First-principles data

zinc-blende ZnTe, +1% equibiaxial strain in (001) | bond-order (force field) | average volume per atom 27.6 A^3/atom; vs experiment: unstrained ZnTe (F-43m): volume 28.22 Å³/atom (diffraction)
MoPb2 (P6422), -0.75% uniaxial strain along [1-100] | EAM (force field) | average volume per atom 25.4 A^3/atom
hafnium zirconium titanium oxide HfZrTi$_{2}$O$_{8}$ (#25), +3.6% strain applied along the [001] axis | MACE-MPA-0+D3(BJ) (machine-learned potential) | average volume per atom 13.2 A^3/atom
Pb$_{4}$GeSn$_{3}$ (#3), +2% strain applied along the [001] axis | PET-OMat-S (machine-learned potential) | average volume per atom 38.4 A^3/atom
SnSi7 (P3m1) | r2SCAN+rVV10 | average volume per atom 21.6 A^3/atom
CdCl2-type nickelous chloride | LDA | average volume per atom 17.9 A^3/atom; vs experiment: volume 20.31 Å³/atom (diffraction)
zirconium(IV) silicate (ZrSiO$_{4}$) (#44) | rigid-ion Morse (force field) | average volume per atom 25.1 A^3/atom; vs experiment: ZrSiO4 (I41/amd): volume 10.88 Å³/atom (diffraction)
WGeSi (#43) | r2SCAN | average volume per atom 14.2 A^3/atom
TaNbO4 (Cmmm), at 2.5 GPa | PBEsol | average volume per atom 11.6 A^3/atom
cubic stannous telluride, at a pressure of 0.5 GPa | PET-OMat-S (machine-learned potential) | average volume per atom 32.5 A^3/atom; vs experiment: SnTe (Fm-3m) at ambient pressure: volume 31.11 Å³/atom (diffraction)
Hf$_{2}$SSe$_{3}$ (#164), ordering with P$\bar{3}$m1 symmetry, 12% of pairs unlike | PBE+D3(BJ) | average volume per atom 23.5 A^3/atom
CSi$_{11}$ (#8) | PBEsol | average volume per atom 18.1 A^3/atom
B2 TiCu (Pm-3m), started as P4/mmm | PBE | average volume per atom 14.7 A^3/atom; vs experiment: TiCu (P4/mmm): volume 14.08 Å³/atom (diffraction)
hafnium zirconate (HfZrO$_{4}$) (#115), -2% equibiaxial strain in (001) | PET-OMat-S (machine-learned potential) | average volume per atom 11.1 A^3/atom
SiC (P63/mmc) | PET-OMat-S (machine-learned potential) | average volume per atom 8.5 A^3/atom; vs experiment: SiC (24-layer polytype, R3m): volume 10.37 Å³/atom (diffraction)
In$_{2}$PAs (#160), +1% strain applied along the [11$\bar{2}$0] axis | GFN1-xTB (tight binding) | average volume per atom 27.3 A^3/atom
InAlAsSb (Pm) | WC | average volume per atom 29.0 A^3/atom
rhodium germanide Rh$_{3}$Ge (#221) | PBE | average volume per atom 14.3 A^3/atom
double perovskite Sr2AlTaO6 (Fm-3m) | PET-MAD-S 1.6+D3(BJ) (machine-learned potential) | average volume per atom 11.7 A^3/atom
IrNi$_{3}$GeSi$_{3}$ (#6) | PET-OMat-S (machine-learned potential) | average volume per atom 13.2 A^3/atom
Sn$_{3}$Si$_{2}$GeS$_{12}$ (#3), at a pressure of 2.5 GPa | PBE | average volume per atom 23.6 A^3/atom
Cu2InAlS4 (P-3m1) | PBEsol | average volume per atom 20.3 A^3/atom
BaSrHfZrO$_{6}$ (#216), -1% equibiaxial strain in (001) | r2SCAN | average volume per atom 14.2 A^3/atom
GeBi$_{2}$S$_{2}$Te$_{2}$ (#8) | r2SCAN | average volume per atom 31.7 A^3/atom
intermetallic Ag$_{2}$Cu$_{3}$InSn$_{2}$ (#6), +1% equibiaxial strain in (100) | PBE | average volume per atom 18.8 A^3/atom
sodium magnesium arsenide NaMgAs (#129), -1% strain applied along the [100] axis | PET-OMat-S+D3(BJ) (machine-learned potential) | average volume per atom 21.9 A^3/atom; vs experiment: unstrained NaMgAs (P4/nmm): volume 23.26 Å³/atom (diffraction)
B11 TiAg (P4/nmm) | EAM (force field) | average volume per atom 17.7 A^3/atom; vs experiment: TiAg (P4/mmm): volume 17.17 Å³/atom (diffraction)
BaTiO3 (Amm2), +1% biaxial strain in the (100) plane | PBEsol | average volume per atom 13.0 A^3/atom; vs experiment: unstrained BaTiO3 (Amm2): volume 12.87 Å³/atom (diffraction)
NiAs-type titanium(II) telluride | LDA | average volume per atom 20.2 A^3/atom; vs experiment: volume 20.34 Å³/atom (diffraction)
lanthanum ruthenium copper antimonide La$_{2}$RuCuSb$_{4}$ (#115), +0.5% equibiaxial strain in (100) | MACE-MPA-0 (machine-learned potential) | average volume per atom 25.5 A^3/atom
barium zirconium lead oxide Ba$_{3}$ZrPb$_{2}$O$_{9}$ (#164) | MACE-MPA-0 (machine-learned potential) | average volume per atom 16.1 A^3/atom
intermetallic Au$_{4}$Cu$_{2}$Pd$_{3}$In$_{3}$ (#156) | r2SCAN | average volume per atom 19.3 A^3/atom